{"formula": "InGa₂B₂P₅", "sg": "Cm, monoclinic", "xc": "HSE06", "remark": "without LO-TO splitting", "top zone-centre optical mode [cm-1]": 689}
{"formula": "HgCd₂STe₂", "sg": "I4̄m2, tetragonal", "xc": "PET-OMAD-S+D3(BJ) (machine-learned potential)", "remark": "without LO-TO splitting", "top zone-centre optical mode [cm-1]": 253}
{"formula": "Zn₂Cd₂S₃Se", "sg": "Amm2, orthorhombic", "xc": "r²SCAN", "remark": "without LO-TO splitting", "top zone-centre optical mode [cm-1]": 306}
{"formula": "SnPbTe₂", "sg": "R3m, rhombohedral", "case": "under uniaxial strain of +2.4% in the [11̄00] direction", "xc": "HISS", "remark": "without LO-TO splitting", "top zone-centre optical mode [cm-1]": 143, "experimental value": "unstrained Pb0.5Sn0.5Te (alloy, cubic rocksalt, Fm-3m): highest zone-centre phonon 41.13 cm⁻¹ (300 K, inelastic neutron scattering)"}